Cs4RhO4 (010) in C2/m (film thickness 13.2 Å) was studied in mBEEF (remark: doubtful: it includes the strain energy of another functional's geometry), where its γ_surf equals 0.44 J m-2.
Within rev-vdW-DF2, Pd5Sn (100) in C2/m (film thickness 12.4 Å) is found to have a DOS within ~0.2 eV of EF of 0.889 states/eV per atom.
Within r2SCAN+rVV10+SOC, cadmium on the gallium site (CdGa) (2-fold site) in CoGa5 in I4/mcm (1 in every 20 substituted) (remark: doubtful: it includes the strain energy of another functional's geometry) is found to have an energy of substitution of 1.05 eV.
Within MACE-MPA-0 (machine-learned potential), Cu substituting for Fe in ScFe4P2 in P42/mnm (1 in 16) is found to have an energy of substitution of 0.70 eV.
Within vdW-DF-cx, Pd4Ni2Pt3 in Fmm2 is found to have a DOS within ~0.4 eV of EF of 1.559 states/eV per atom, an electron spin polarization in an energy window around EF of -28.33 % and a highest spin moment of any atom of 0.791 μ_B.
NaMgCuF6 in P312 was studied in PBEsol (remark: without LO-TO splitting), where its highest-frequency Γ mode without LO–TO splitting equals 475 1/cm.
Cu2CdSiS2Se2 in Fmm2 was studied in r2SCAN+SOC (remark: doubtful: it includes the strain energy of another functional's geometry), where its formation enthalpy equals -0.56 eV atom⁻¹.
rock-salt AmP (001) (film thickness 8.4 Å) was studied in PBEsol+SOC, where its magnetic moment equals 2.82 μ_B/atom.
Bismuth on the sulfur site (BiS) (site 3 of 3) in HfS3 in P21/m (1 in every 24 substituted) was studied in rVV10 (remark: doubtful: the moment doesn't fit the electron count, so bands are partly filled on this k-mesh), where its computed width of the largest electronic gap close to EF equals 0.274 eV and its computed energy of the lowest unoccupied state relative to the highest occupied state equals 0.000 eV. In the lab, undoped HfS3 (monoclinic P2_1/m, P21/m) shows a band gap of 2.45 eV (single crystal, UV-VIS absorption).
BaSrAg6In in P3m1 was studied in PBEsol, where its DOS within ~0.4 eV of EF equals 0.427 states/eV per atom, its highest Γ-point phonon frequency of the simulation cell equals 147.6 1/cm and its formation energy referenced to the P-3m1 phases of Sr2Ag6In and Ba2Ag6In equals 2.301 meV per atom.
Ir2Ni10Cu3Au in Pmmm was studied in r2SCAN (remark: doubtful), where its magnetic moment equals 0.48 μ_B/atom.
Within PBEsol, a neutral copper vacancy (VCu) (site 2 of 2) in Cu2ZnSnS4 in I-4 (32-atom host supercell, chemical potentials taken from the elemental phases) is found to have an E_form of 0.85 eV.
Within PBEsol, Ru4Rh3Ni in P-6m2 is found to have a DOS within ~0.2 eV of EF of 1.162 states/eV per atom, a shear modulus (VRH average) of 146.1 GPa, a Young's modulus (Voigt–Reuss–Hill average) of 378.2 GPa, a c11 of 539.6 GPa, a c12 of 198.5 GPa and a c13 of 179.8 GPa.
Cd substituting for Ga (site 6 of 8) in Ga8TeSe5S2 in P1 (1 in 16) was studied in r2SCAN+D3(BJ) (remark: doubtful: the moment doesn't fit the electron count, so bands are partly filled on this k-mesh), where its M_tot per cell equals 0.557 μ_B and its highest spin moment of any atom equals 0.033 μ_B.
Within MACE-MPA-0 (machine-learned potential), nickel on the cadmium site (NiCd) in NaCl-type CdSe (1 in every 16 substituted) (remark: doubtful) is found to have an energy of substitution of 1.18 eV.
Within r2SCAN, aluminum on the tantalum site (AlTa) in rock-salt TaC (dopant: Al, 3.7%) is found to have a DOS within ~0.4 eV of EF of 0.285 states/eV per atom.
A neutral Ag vacancy (site 1 of 2) in Pd12Ag3Cu in P4/mmm (32-atom cell, from the pure elements) was studied in r2SCAN+D3(BJ)-ATM, where its E_form equals 1.62 eV.
Within HSE06, a neutral silver vacancy (VAg) (site 2 of 7) in AuAg14Bi in Amm2 (32-atom host supercell, chemical potentials taken from the elemental phases) (remark: doubtful: it includes the strain energy of another functional's geometry) is found to have an E_form of 0.87 eV.
The (100) surface of tetragonal TlS in I4/mcm (11.5 Å film) was studied in r2SCAN+rVV10, where its computed minimum direct band gap equals 1.463 eV. When bulk TlS (α-NaFeO2 type, R-3m) is measured, the optical gap is 1.0 eV (normal conditions, approximate, optical absorption).
Within r2SCAN+rVV10, beryllium on the iron site (BeFe) in alpha-FeSi2 (1 in every 8 substituted) is found to have a DOS within ~0.4 eV of EF of 0.366 states/eV per atom.
A neutral aluminum vacancy (VAl) (site 3 of 4) in Ga2Al4N5P in P3m1 (36-atom host supercell, chemical potentials taken from the elemental phases) was studied in vdW-DF2 (remark: doubtful: it includes the strain energy of another functional's geometry), where its E_form equals 6.75 eV.
P substituting for C (site 4 of 8) in TiSi3C4 in P3m1 (12.5% P) was studied in LDA, where its computed width of the largest electronic gap close to EF equals 0.420 eV and its computed energy of the lowest unoccupied state relative to the highest occupied state equals 0.000 eV.
Within PBEsol, Pb2SnS2Se in P-3m1 (remark: without LO-TO splitting) is found to have a highest-frequency Γ mode without LO–TO splitting of 223 1/cm.
BaGeP2 in I-42d was studied in PBEsol, where its bulk modulus K equals 51 GPa.
Within r2SCAN+SOC, a neutral iridium-on-magnesium antisite defect (IrMg) in MgIr2In in P4/mmm (32-atom host supercell, chemical potentials taken from the elemental phases) is found to have an E_form of 2.05 eV.
Within vdW-DF3-opt1, YScIn2N4 (100) in I-4m2 (film thickness 4.7 Å) is found to have an ionization energy of 4.21 eV.
Within LDA, Pb3GeSe4 in C2/m is found to have a volume per atom of 27.1 A^3/atom.
Gallium on the germanium site (GaGe) (site 2 of 4) in Sn3Ge4 in R-3m (1 in every 24 substituted) was studied in r2SCAN, where its energy of substitution equals 0.12 eV.
Within PBEsol+SOC, the (11-20) surface of Ti2RhNiSb2 in R3m (4.2 Å film) is found to have an ionization energy of 4.23 eV.
Within r2SCAN, TaNbInC (11-20) in P-6m2 (film thickness 7.9 Å) is found to have a DOS within ~0.2 eV of EF of 0.656 states/eV per atom.
Within optB88-vdW, NbV5Ni2 in P-4m2 (remark: doubtful: it includes the strain energy of another functional's geometry) is found to have a formation energy referenced to the Pm-3n phases of V3Ni and Nb3Ni of 30.53 meV per atom.
Ag substituting for Au in Au2Cu13 in P-1 (1 in 4) was studied in r2SCAN, where its energy of substitution equals 0.45 eV.